crystal; symmetry; system; functional; remark; result; measured
ordered Mg₀.₅Cd₀.₅Se₀.₂₅Te₀.₇₅; C2, monoclinic; Sb(Te) (site 1 of 2), x_Sb = 16.7%; DFT (PBEsol); -; "theoretical largest eigenvalue gap in the neighborhood of the Fermi level 0.927 eV; theoretical ε(lowest unoccupied) − ε(highest occupied) 0.000 eV"; -
alpha-bismuth ferrite; -; Oᵢ×, cell size N_atoms = 30; DFT (PBE); -; maximum host-atom displacement 0.871 angstrom; -
G-phase MnAl₁₂ (001); -; d_slab = 7.4 Å; DFT (PBEsol); -; average DOS within approximately ±0.2 eV of the Fermi level 0.416 states/eV per atom; -
ThCr2Si2-type BaPd2As2; I4/mmm; neutral Pd vacancy, 25-atom cell; DFT (PBEsol); -; average DOS within approximately ±0.4 eV of the Fermi level 0.508 states/eV per atom; -
In2AlPAs2; Cm; -; LAK; doubtful: the result may owe much to the strain of another method's geometry; electron band mass 0.12 m_0; -
ordered Cs₀.₅Rb₀.₅H (112̄0); R3̄m, rhombohedral; d_slab = 8.6 Å; DFT (PBEsol); -; "distance between the top and bottom atomic planes of the slab 6.608 angstrom; minimum nearest-neighbour distance 2.788 angstrom"; -
Cu2Sb-type manganese aluminum germanide (100); P4/nmm, tetragonal; d_slab = 5.8 Å; DFT (PBEsol); -; "average DOS within approximately ±0.2 eV of the Fermi level 0.796 states/eV per atom; degree of spin polarisation around EF -22.89 %; largest atomic spin magnetic moment 2.414 μB"; -
barium disilicide (BaSi₂); P6/mmm, hexagonal; (112̄0) surface, d_slab = 4.1 Å; PET-MAD-S 1.6 (machine-learned potential); -; surface energy σ 0.56 J/m²; -
SrIrP; P2₁3, cubic; V(Ir)×, 24-atom supercell, referenced to the pure elements; r2SCAN+rVV10; doubtful: it includes the strain energy of another functional's geometry; formation enthalpy 1.88 eV; -
Th₂CoN₃ (100); Immm, orthorhombic; d_slab = 5.3 Å; DFT (r2SCAN); doubtful: it includes the strain energy of another functional's geometry; surface energy σ 2.45 J/m²; -
cubic barium stannate; Pm3̄m, cubic; V(Ba)×, 40-atom supercell, referenced to the pure elements; rSCAN; doubtful: it includes the strain energy of another functional's geometry; formation enthalpy 9.81 eV; -
ordered PtGe₀.₅Si₀.₅; -; thin film exposing the (100) face, thickness t ≈ 7 Å (ordered-cell indices), Ta substitution at the outermost Ge sites; DFT (LDA); -; work function Φ 4.67 eV; -
TiGeSi; C2/c, monoclinic; -; DFT (PBE); -; average volume per atom 15.1 Å^3/atom; -
Hf₂TaNbWC₅; Cm, monoclinic; -; r2SCAN+rVV10; -; average DOS within approximately ±0.4 eV of the Fermi level 0.295 states/eV per atom; -
NbAsP; -; thin film exposing the (100) face, thickness t ≈ 8 Å (ordered-cell indices), Si substitution at the outermost As sites; DFT (LDA); -; average DOS within approximately ±0.2 eV of the Fermi level 0.455 states/eV per atom; -
TaNbWSe₄S₂; -; V(Se)× (site 2 of 4) in a sheet, cell size N_atoms = 27; DFT (PBEsol); -; work function Φ 5.16 eV; -
bulk Janus 3R-MoSSe; -; freestanding sheet, 2-layer slab; revTPSS; -; theoretical smallest valence-to-conduction band gap at the same k-point 0.996 eV; -
D019 Ti3Ga; P63/mmc; neutral Ga vacancy, 24-atom cell; DFT (PBEsol); doubtful: the moment doesn't fit the electron count, so bands are partly filled on this k-mesh; "net spin magnetization integrated over the cell 0.700 μB; largest atomic spin magnetic moment 0.034 μB"; -
Y₃Ag₂; -; thin film exposing the (100) face, approximately 8 Å thick, with Au on the outermost Ag sites; DFT (PBE); -; work function Φ 3.38 eV; -
Al5P2As3; Imm2; (100) surface, 4.0 Å film; DFT (PBEsol); -; ionisation energy 5.81 eV; -
ordered CdSe₀.₅Te₀.₅; P3m1, trigonal; -; hybrid DFT (HSE06); -; "theoretical largest eigenvalue gap in the neighborhood of the Fermi level 1.183 eV; theoretical ε(lowest unoccupied) − ε(highest occupied) 1.183 eV"; -
Na2Te; Fm-3m; (111) surface, 8.2 Å film; DFT (LDA); -; ionisation energy 4.36 eV; -
B1 chromium nitride; -; -; DFT (PBEsol); not the ground state; "average DOS within approximately ±0.2 eV of the Fermi level 1.162 states/eV per atom; mean magnitude of the group velocity on the Fermi surface 2.500 10⁵ m/s; degree of spin polarisation around EF 55.77 %; largest atomic spin magnetic moment 1.834 μB"; ordered moment 2.4 μB (for Cr, in the orthorhombic phase below the Néel point, by neutron diffraction)
Al₃PSb₂; I4̄m2, tetragonal; Se(P), 1 out of 5; PET-OMat-S (machine-learned potential); -; substitution energy -0.11 eV; -
Hf₃AlN; Cmcm, orthorhombic; -; DFT (PBEsol); -; formation energy -1.06 eV per atom; -
molybdenum (Mo); Im3̄m, cubic; -; DFT (r2SCAN); -; average volume per atom 15.6 Å^3/atom; volume 15.57 Å³/atom (diffraction)
Fe₃Co₂ (0001); R3̄m, rhombohedral; d_slab = 12.3 Å; DFT (PBEsol); -; work function Φ 4.47 eV; -
tetradymite-type Sb₂SeTe₂; -; freestanding sheet, 3-layer slab; hybrid DFT (HSE06); -; conduction band minimum below the vacuum level 4.37 eV; -
ordered Zr₀.₅Ti₀.₅N; P4/mmm, tetragonal; -; DFT (PBE); -; "lattice parameter along the a axis 3.148 angstrom; c-axis length 4.440 angstrom"; -
CaTlScN₂ (112̄0); R3m, rhombohedral; d_slab = 5.1 Å; DFT (PBEsol); -; theoretical smallest valence-to-conduction band gap at the same k-point 1.177 eV; -
tungsten disulfide (WS₂); P6₃/mmc, hexagonal; -; MS2; -; reciprocal of the direction-averaged inverse hole effective mass 0.631 m_0; WS2 (single layer, P63/mmc): hole mass 0.4 m_e (monolayer, film, 110 K, ARPES)
ordered CdS₀.₂Te₀.₈ (112̄0); R3m, rhombohedral; d_slab = 9.2 Å; DFT (PBE); -; surface energy σ 0.18 J/m²; -